{"compound": "3R-MoSSe", "system": "2D slab, 1 monolayer", "method": "HSE06@PBE", "calculated band gap [eV]": 2.27, "experimental value": "MoSSe (P3m1): optical gap = 1.78 eV (film, 1 layer, 0 K, photoluminescence of the neutral exciton)"}
{"compound": "LaAgO2", "space_group": "R-3m", "system": "(11-20) surface, 5.7 Å film", "method": "PBE+D3(BJ)", "remark": "doubtful: it includes the strain energy of another functional's geometry", "surface energy [J/m²]": 0.94}
{"compound": "c-boron nitride(110) surface", "system": "slab thickness = 19.1 Å", "method": "PET-OMAD-S (machine-learned potential)", "surface energy [J/m²]": 3.05}
{"compound": "HfGeZrTiO8", "space_group": "P2", "method": "DFT-HSE06", "remark": "doubtful: it includes the strain energy of another functional's geometry", "energy of mixing from Hf2ZrTiO8 and Ge2ZrTiO8 in the C222 structure [meV/atom]": 10.71}
{"compound": "MnCoAs(100) surface", "space_group": "Pmm2, No. 25", "system": "slab thickness = 12.4 Å", "method": "DFT (LDA)", "remark": "doubtful: it includes the strain energy of another functional's geometry", "surface energy [J/m²]": 1.95}
{"compound": "calcite-type SrCO3", "space_group": "R-3c", "method": "DFT-PBEsol", "density [g/cm³]": 3.430, "mean distance to the nearest neighbour [Å]": 1.538, "lattice constant a [Å]": 5.206, "lattice constant c [Å]": 18.27, "mean distance from Sr to its 6 nearest neighbours [Å]": 2.507, "experimental value": "SrCO3 (strontianite, Pnma): density = 3.76 g/cm³ (given as specific gravity)"}
{"compound": "CsCl-type cobalt monosilicide(110) surface", "system": "slab thickness = 5.9 Å", "method": "DFT-PBE", "density of states within about 0.2 eV of the Fermi level [states/eV per atom]": 0.658, "spin polarisation near the Fermi level [%]": 4.78, "largest spin moment on one atom [μB]": 0.181}
{"compound": "VCr3B3C(010) surface", "space_group": "Amm2, No. 38", "system": "slab thickness = 7.3 Å", "method": "DFT (LDA)", "remark": "doubtful: it includes the strain energy of another functional's geometry", "surface energy [J/m²]": 4.35}
{"compound": "HfZrS4", "space_group": "P21/m", "system": "sheet, 1 layer", "method": "vdW-DF", "electron affinity [eV]": 5.24}
{"compound": "Mg3SSeTe", "space_group": "P3m1", "system": "(11-20) surface, 8.5 Å film", "method": "DFT-PBEsol", "mean distance to the nearest neighbour [Å]": 2.499, "distance between the film's outermost nuclei [Å]": 7.378, "shortest distance between two atoms [Å]": 2.363}
{"compound": "KNiFeAs2(100) surface", "space_group": "I-4m2, No. 119", "system": "slab thickness = 3.8 Å", "method": "DFT-PBE", "remark": "doubtful", "surface energy [J/m²]": 0.89}
{"compound": "VSnS2Se2", "space_group": "Pm, No. 6", "method": "PBE+D3(BJ)", "mean spacing of the layers [Å]": 5.697}
{"compound": "ordered ZrSn0.5Si0.5O4(100) surface", "space_group": "I-4m2, No. 119", "system": "slab thickness = 10.2 Å", "method": "DFT-r2SCAN", "electron affinity [eV]": 4.12}
{"compound": "ordered Sc0.4In0.4Al0.2N", "space_group": "Imm2, No. 44", "system": "neutral Sc vacancy defect (site 2 of 2), 30-atom supercell", "method": "DFT-PBEsol", "mean outward shift of the defect site's first shell of neighbours [Å]": 0.133, "largest shift of a host atom [Å]": 0.156}
{"compound": "zinc telluride", "system": "P-on-Te substitution, 1 in every 16 substituted", "method": "PBE+D3(BJ)", "remark": "doubtful: it includes the strain energy of another functional's geometry", "substitution energy [eV]": 0.92}
{"compound": "ordered AuAl1.25Ga0.75", "space_group": "P-43m, No. 215", "system": "neutral Al vacancy defect (site 2 of 3), 24-atom supercell, elemental reference states", "method": "PBE+D3(BJ)", "remark": "doubtful: it includes the strain energy of another functional's geometry", "formation energy [eV]": 1.49}
{"compound": "BaMg2PbSb", "space_group": "Pmm2, No. 25", "method": "r2SCAN+rVV10", "density of states within about 0.4 eV of the Fermi level [states/eV per atom]": 0.183}
{"compound": "Y2BiO2", "space_group": "I4/mmm, No. 139", "system": "N-on-O substitution, (001) biaxial strain ε∥ = -0.75% (ordered-cell indexing), 1 of 10 sublattice sites", "method": "DFT-PBE", "density of states within about 0.4 eV of the Fermi level [states/eV per atom]": 0.136}
{"compound": "IrPtGe2(010) surface", "space_group": "Pmc21, No. 26", "system": "slab thickness = 6.3 Å", "method": "DFT-PBE", "surface energy [J/m²]": 1.64}
{"compound": "cubic boron arsenide(110) surface", "space_group": "F-43m, No. 216", "system": "slab thickness = 16.9 Å", "method": "LAK", "remark": "doubtful: it includes the strain energy of another functional's geometry", "surface energy [J/m²]": 1.61}
{"compound": "ordered Ni2Si0.5Ge0.5O4", "space_group": "F-43m, No. 216", "method": "DFT-PBE", "remark": "doubtful", "net magnetic moment [μB per atom]": 0.57}
{"compound": "silicon(001) surface", "system": "9.5 Å layer with hydrogen surface passivation", "method": "WC", "calculated band gap [eV]": 1.18, "experimental value": "bulk Si (Fd-3m): band gap = 1.11 eV (indirect)"}
{"compound": "dicesium trisulfide(100) surface", "space_group": "Cmc21, No. 36", "system": "slab thickness = 11.4 Å", "method": "DFT-r2SCAN", "mean distance to the nearest neighbour [Å]": 2.623, "distance between the film's outermost nuclei [Å]": 10.84, "shortest distance between two atoms [Å]": 2.059}
{"compound": "WMoN(100) surface", "space_group": "I-4m2, No. 119", "system": "slab thickness = 4.2 Å", "method": "DFT-PBE", "remark": "doubtful: it includes the strain energy of another functional's geometry", "surface energy [J/m²]": 1.87}
{"compound": "ZrMoTe4", "space_group": "P21/m, No. 11", "system": "neutral Te vacancy defect (site 4 of 4), 24-atom supercell, elemental reference states", "method": "DFT (LDA)", "remark": "doubtful: it includes the strain energy of another functional's geometry", "formation energy [eV]": 2.16}
{"compound": "InGaS3", "space_group": "Cm, No. 8", "method": "DFT-PBE", "volume [Å³ per atom]": 22.1}
{"compound": "Ta3VSe8", "space_group": "C2/m", "method": "PBE+D3(BJ)", "volume [Å³ per atom]": 21.0}
{"compound": "ordered ZnSn0.5Si0.5O3", "space_group": "R3, No. 146", "method": "DFT-PBEsol", "longitudinal speed of sound in a polycrystal [km/s]": 7.488, "transverse speed of sound in a polycrystal [km/s]": 4.029, "elastic Debye temperature [K]": 624.4}
{"compound": "PdAuSn8", "space_group": "C222, No. 21", "method": "DFT-r2SCAN", "remark": "doubtful", "density of states within about 0.2 eV of the Fermi level [states/eV per atom]": 0.400}
{"compound": "La2FeAlO6", "space_group": "R-3, No. 148", "method": "DFT-PBEsol", "calculated widest gap near the Fermi level [eV]": 0.315, "calculated gap between filled and empty levels [eV]": 0.000}
{"compound": "CdMnBr4", "system": "2D slab", "method": "WC", "net magnetic moment [μB per atom]": 0.83}
{"compound": "ordered Ga0.5Al0.5N", "space_group": "P3m1, No. 156", "system": "neutral Al-on-Ga antisite defect, 36-atom supercell", "method": "DFT-PBEsol", "mean outward shift of the defect site's first shell of neighbours [Å]": -0.045, "largest shift of a host atom [Å]": 0.051}